Calculated properties

Q: What does PET-OMat-S (machine-learned potential) give for Cu₃PSSe₃ in #8 (remark: without LO-TO splitting)?
A: The highest zone-center phonon is 380 cm-1.

Q: What does HSE06 give for A15 Nb3Si in Pm-3n?
A: The density of states within about 0.2 eV of the Fermi level is 1.072 states/eV per atom.

Task: estimate the r²SCAN result for CsK₂Tl₂H₅ in #12.
Answer: hole mass (harmonic mean over directions) 0.717 m_e

Task: estimate the PET-MAD-S 1.6 (machine-learned potential) result for Al₄AuCu in #97.
Answer: shear modulus (Hill average) 34.52 GPa, Young's modulus (Hill average) 94.28 GPa, elastic constant C11 181.4 GPa, elastic constant C12 95.48 GPa, elastic constant C13 81.52 GPa and elastic constant C33 175.0 GPa

Task: estimate the SCAN+rVV10 result for zirconium disulphide (ZrS₂) in #12.
Answer: volume 23 Å³/atom

Q: What does PBEsol give for BaPbTi₂O₆ in #99 (remark: without LO-TO splitting)?
A: The highest zone-center phonon is 751 cm-1.

Task: estimate the r²SCAN result for Ru₃Ge₂ in #164.
Answer: density of states within about 0.2 eV of the Fermi level 1.190 states/eV per atom, Drude plasma energy (mean over directions) 6.189 eV, Drude plasma energy (in the basal plane) 6.545 eV, Drude plasma energy (along c) 5.407 eV, resistivity times mean free path, ρλ (mean over directions) 6.092 10⁻¹⁶ Ω m² and resistivity times mean free path, ρλ (in the basal plane) 5.559 10⁻¹⁶ Ω m²

In the lab, PtCuAsS2 (Cmc21) shows a volume of 17.45 Å³/atom (diffraction).
Task: estimate the HISS result for PtCuAsS2 in Cmc21.
Answer: volume 17 Å³/atom